DFT results

* CsScTe2 in R-3m: HSE12s calculated VBM–CBM gap 1.63 eV
* LaLuK2F8 in P4/mmm, superlattice with 1/1 periodicity: PBEsol calculated VBM–CBM gap 6.33 eV
* TiNiPt2AlGa in Pmm2, superlattice with 2/2 periodicity: HSE06 calculated VBM–CBM gap 0.00 eV
* MgZnC in R-3m, superlattice with 4/4 periodicity: evGW0@PBEsol calculated VBM–CBM gap 0.90 eV
* Ta2CSeTe, sheet, two layers, parallel, Te over C: HSE06+D3(BJ) calculated VBM–CBM gap 0.00 eV
* CrMoO4 in R3m, superlattice with 1/1 periodicity: rev-vdW-DF2 calculated VBM–CBM gap 0.00 eV
* HoCsSe2 in R-3m: HSE06 calculated VBM–CBM gap 2.60 eV
* ordered AlSb0.5As0.5 in Cmmm, superlattice with 1/1 periodicity: HSE06 calculated VBM–CBM gap 1.58 eV
* Cu2SnSb in P-6m2: PBEsol calculated VBM–CBM gap 0.00 eV
* TiNi2Al2 in R3m: r2SCAN calculated VBM–CBM gap 0.00 eV
* LaPdGe2Si in I4mm: HISS+SOC calculated VBM–CBM gap 0.00 eV
* LuScSe4 in P4mm, superlattice with 1/1 periodicity: WC calculated VBM–CBM gap 0.00 eV
* HfIrSi in Pnma: HSE06 calculated VBM–CBM gap 0.00 eV; vs experiment: band gap 0 eV (C37 (Co2Si type), a metal, no gap)
* LaRuGe in P4/nmm: PBEsol calculated VBM–CBM gap 0.00 eV
* ZrSnS2TeSe in Pm, superlattice with 2/2 periodicity: HSE06+D3(BJ) calculated VBM–CBM gap 0.00 eV
* SnGeO4 in I-4m2: DD-r²SCANH calculated VBM–CBM gap 4.62 eV
* Y4Ru2Zn2BC in P4/mmm, superlattice with 1/1 periodicity: r²SCAN-L calculated VBM–CBM gap 0.00 eV
* Ti2TaNbC3 in Cm, superlattice with 1/1 periodicity: r2SCAN calculated VBM–CBM gap 0.00 eV
* InSeS in C2/m: HSE06 calculated VBM–CBM gap 1.35 eV
* Ta4CuGa in I422: WC calculated VBM–CBM gap 0.00 eV
* ZnGa2Se4 in P-42m: HSE06 calculated VBM–CBM gap 2.18 eV; vs experiment: ZnGa2Se4 (phase not stated): band gap 2.2 eV (298 K, approximate; structure uncertain)
* Tl2K2SeS in Pmc2_1, superlattice with 1/1 periodicity: PBEsol calculated VBM–CBM gap 1.07 eV
* PbAt2, sheet, two layers, turned 180°, At over Pb: LDA calculated VBM–CBM gap 1.70 eV
* Sc2BiSb in P3m1, superlattice with 4/4 periodicity: HSE06 calculated VBM–CBM gap 0.00 eV
* ZrTiSSe3 in Cm: HISS calculated VBM–CBM gap 0.80 eV
* Sc4AuCuAgCd in R3m, superlattice with 1/1 periodicity: HSE12s calculated VBM–CBM gap 0.00 eV
* wurtzite CdS in P63mc: DD-RSH-CAM calculated VBM–CBM gap 2.56 eV; vs experiment: band gap 2.42 eV
* ordered InSb0.5As0.5 in P4/nmm, superlattice with 2/2 periodicity: HSE06 calculated VBM–CBM gap 0.00 eV; vs experiment: InSb0.5As0.5 (alloy, zinc blende, F-43m): band gap 0.11 eV (film, 5 K, magneto-infrared transmission)
* VPd2 in Immm: LDA calculated VBM–CBM gap 0.00 eV
* Eu2HFCl2 in P-4m2, superlattice with 1/1 periodicity: HSEsol calculated VBM–CBM gap 2.17 eV
* Ta8CuAuGa2 in P42_12, superlattice with 2/2 periodicity: r2SCAN calculated VBM–CBM gap 0.00 eV
* CoRhIn4 in Pmmm, 2 + 2 superlattice: PBEsol calculated VBM–CBM gap 0.00 eV